Simulation summary

MnTe2 (space group Cmcm), Nb substituting for Mn, 1 in 8
functional: PBEsol+DMFT
largest long-lived d-shell local moment in the paramagnetic state: 3.326 Bohr magnetons
largest instantaneous d-shell magnetic moment: 3.517 Bohr magnetons

CuIrS2 (space group P21/m)
functional: HSE06
calculated widest gap in the density of states around EF: 1.850 eV
calculated energy gap between occupied and unoccupied states: 1.850 eV

Co3Nb (space group R-3m)
functional: PBEsol
elastic stiffness coefficient c33: 495.4 GPa
elastic stiffness coefficient c44: 122.3 GPa
Poisson's ratio from the Hill-averaged bulk and shear moduli: 0.280
aggregate compressional wave velocity VP: 6.780 km s⁻¹
polycrystalline shear wave velocity: 3.750 km s⁻¹
Debye temperature from elastic constants: 550.5 K

GaNi2S3 (space group Cc)
functional: PBEsol
calculated energy gap: 0.00 eV

MgN2Ti (space group R-3m)
functional: N12-SX
calculated energy gap: 1.29 eV

HfSb2 (space group I4/mcm), Hf-site Zr, 1 in 8
functional: HSE06
substitution energy: -0.46 eV

BaCaO6SrTa (space group Cm)
functional: SevenNet-0 (machine-learned potential)
formation enthalpy: -2.85 eV/atom

As12Cd3Ge5SnZn3 (space group P1)
functional: MACE-MPA-0 (machine-learned potential)
polycrystalline shear wave velocity: 2.014 km s⁻¹
Debye temperature from elastic constants: 228.9 K

BaMgGe (space group Cmcm)
functional: SevenNet-0 (machine-learned potential)
volume: 31.8 Å3/atom
lab value: BaMgGe (P4/nmm): volume = 28.42 Å³/atom (diffraction)

Al3Y4Zn (space group P4/mmm)
functional: HSE06
formation enthalpy: -0.48 eV/atom

CaCd2Cs2S4 (space group C2/m), neutral Cd vacancy, 36-atom cell, from the pure elements
functional: PBEsol
remark: doubtful: it relaxed to a cell whose proportions differ from the given one's by over 8%
E_form: 3.47 eV

Al12Ni (space group Im-3), (001)-oriented surface, 3.7 Å film
functional: r²SCAN+rVV10
surface energy: 1.17 J/m2